Computed values

GGA-PBE gives ZrTiH2 in Pmmm (-2% biaxial strain in the (010) plane) a lattice constant a of 3.007 Å, a lattice constant b of 3.209 Å, a lattice constant c of 4.703 Å, a density of 5.162 g/cm³, a mean distance to the nearest neighbour of 1.911 Å and a shortest distance from Ti to its first shell of neighbours of 1.872 Å. PET-OMat-S (machine-learned potential) gives Si3As4 in P-43m, cubic a bulk modulus of 55 GPa. r²SCAN predicts that Ca2TiNbO6 in P4/mmm, tetragonal (remark: doubtful: it includes the strain energy of another functional's geometry) has a formation energy of -3.24 eV/atom. HSE gives a freestanding sheet of Ge2SbAlS5 a calculated smallest direct gap of 1.036 eV. PET-OMAD-S (machine-learned potential) predicts that ScInGaAlO6 in R3, rhombohedral has a volume of 10.4 Å³/atom. HSE06@PBE gives Ga4AlBN6 in P3m1, trigonal a calculated smallest direct gap of 3.793 eV. CHGNet 0.3.0 (machine-learned potential) gives LaY3O6 in R3 (-1% biaxial strain in the (0001) plane) an energy relative to the unstrained cell of 1.976 meV/atom and a mean in-plane stress, positive in tension of -2.065 GPa. MACE-MPA-0 (machine-learned potential) predicts that LiH in Fm-3m, cubic (+1.5% uniaxial strain along [110]) has a volume of 8.1 Å³/atom. When unstrained LiH (Fm-3m) is measured, the volume is 8.45 Å³/atom (diffraction).